Simulation summary

| Compound | Space group | Case | Theory | Remark | Result | observed |
|---|---|---|---|---|---|---|
| CuInF4 | Cmmm, #65 | applied [010]–[100] shear of +1.8% | DFT (PBE) | - | calculated band gap Eg 0.00 eV | - |
| W2Se3Te | - | isolated sheet, uniaxially strained in-plane by -1.5%, normal to a shortest lattice vector | DFT (PBEsol) | doubtful | valence band maximum below the vacuum level 5.20 eV | - |
| NbZrTiN3 | P3m1, #156 | - | PET-OMat-S (machine-learned potential) | - | VRH shear modulus G 124.0 GPa; Young's modulus E in the Hill approximation 321.8 GPa; stiffness matrix element C11 410.7 GPa; stiffness matrix element C12 160.3 GPa; stiffness matrix element C13 214.1 GPa; stiffness matrix element C33 387.2 GPa | - |
| GeSi4C5 | R3m, #160 | (0001) in-plane biaxial strain of +3% | DFT (LDA) | - | harmonic mean of the directional hole effective masses 0.553 m0 | - |
| CdMg4O5 | I-4m2, #119 | (001) in-plane biaxial strain of -2.4%, no out-of-plane cell relaxation | PET-OMat-S (machine-learned potential) | - | E_strain 11.36 meV per atom; mean in-plane stress (negative in compression) -6.064 GPa | - |
| B2 ScAg | - | - | DFT (PBEsol) | - | ΔEf -0.31 eV atom⁻¹ | formation enthalpy = -52.5 kJ/mol |
| hexagonal close-packed Zr | - | - | DFT (r2SCAN) | - | volume per atom 23.5 Å³ per atom | volume = 23.28 Å³/atom (diffraction) |
| CuPS2 | Amm2, #38 | - | PET-OMAD-S (machine-learned potential) | - | ΔEf 0.09 eV atom⁻¹ | - |
| AlB5N3P3 | P3m1, #156 | - | r2SCAN+D3(BJ) | - | volume per atom 9.5 Å³ per atom | - |
| Ni3Cu3Al2 | P-4m2, #115 | - | DFT (PBEsol) | - | frequency of the lowest Γ-point optical mode (negative values denote imaginary frequencies) 153.3 1/cm | - |
| TiSSe | P3m1, #156 | same cell size and shape as SnSSe | hybrid DFT (HSE06) | - | calculated band gap Eg 0.51 eV | - |
| SrCaTi2O6 | I-42m, #121 | applied [100]–[001] shear of +1.5% | B3LYP | - | calculated band gap Eg 4.12 eV | - |
| B1 PbS | - | pressurized to 6 GPa | PET-OMAD-S (machine-learned potential) | - | volume per atom 23.5 Å³ per atom | PbS (Fm-3m) at ambient pressure: volume = 25.98 Å³/atom (200 K, diffraction) |
| MgZnGa4O8 | F-43m, #216 | - | SevenNet-0 (machine-learned potential) | without LO-TO splitting | highest optical phonon frequency at Γ 658 1/cm | - |
| CsGeFI2 | Pm | - | DFT (PBEsol) | - | ΔEf -1.47 eV atom⁻¹ | - |
| CdCo3O4 | Pm, #6 | - | DFT (r2SCAN) | not the ground state; doubtful: it includes the strain energy of another functional's geometry | ΔEf -1.03 eV atom⁻¹ | - |